First-principles data

compound & symmetry & system & method & heat of formation [eV per atom] & measured \\
\hline
full-Heusler Fe$_{2}$TaGa & - & - & DFT-r2SCAN & -0.15 & - \\
monoclinic Ti$_{3}$MoN$_{5}$ & Cm & - & DFT-r2SCAN & -1.47 & - \\
Mg2SiO4 & Fd-3m & - & HSEsol & -2.96 & formation enthalpy -3.18 eV/atom (spinel, 298 K) \\
orthorhombic Pd$_{3}$Se & Cmcm & - & DFT-r2SCAN & -0.19 & - \\
monoclinic LaYNi$_{2}$Te$_{5}$ & C2 & - & r2SCAN+rVV10 & -1.03 & - \\
Cs2SrSnI6 & P21/c & - & r2SCAN+rVV10 & -1.48 & - \\
orthorhombic MnFe$_{4}$N$_{5}$ & Imm2 & - & DFT-r2SCAN & -0.21 & - \\
monoclinic GeS$_{2}$ & C2 & - & DFT-HSE06 & -0.38 & GeS2 (P21/c): formation enthalpy -125 kJ/mol (at 298 K, by fluorine bomb calorimetry) \\
orthorhombic V$_{5}$W$_{4}$Si$_{7}$ & I222 & without spin polarization & DFT-r2SCAN & -0.38 & - \\
monoclinic Y$_{2}$C$_{3}$Te & C2/m & without spin polarization & r2SCAN+rVV10 & -0.70 & - \\
AgPtAuO2 & P2/m & - & DFT-r2SCAN & -0.36 & - \\
monoclinic NiAl$_{3}$SiN$_{5}$ & P2$_{1}$ & - & DFT-r2SCAN & -1.22 & - \\
tetragonal Cu$_{2}$HfO$_{4}$ & I4$_{1}$/a & - & DFT-r2SCAN & -2.02 & - \\
hexagonal HfRu$_{2}$Se$_{6}$ & P6$_{3}$/mcm & - & r2SCAN+rVV10 & -0.69 & - \\
orthorhombic Sr$_{2}$ZnSiS$_{5}$ & Pbca & - & r2SCAN+rVV10 & -1.62 & - \\
tetragonal Zr$_{2}$Zn & I4/mmm & - & DFT-r2SCAN & -0.20 & - \\
orthorhombic Nb$_{5}$B$_{3}$ & Amm2 & - & DFT-r2SCAN & -0.65 & - \\
Sr2MgIn2N4 & C2/m & - & DFT-r2SCAN & -0.56 & - \\
monoclinic Nd$_{2}$CuTiO$_{6}$ & P2$_{1}$/c & - & DFT-r2SCAN & -3.03 & - \\
Ti4Mo2Mn7 & R-3m & - & DFT-r2SCAN & -0.09 & - \\
monoclinic K$_{3}$SrF$_{5}$ & Cm & - & DFT-r2SCAN & -3.28 & - \\
tetragonal La$_{2}$MnIrN$_{4}$ & P4/mmm & - & DFT-r2SCAN & -0.98 & - \\
monoclinic ZnGeF$_{4}$ & P2$_{1}$/c & - & DFT-r2SCAN & -2.38 & - \\
Ba2GeO3 & P21/c & - & DFT-r2SCAN & -2.53 & - \\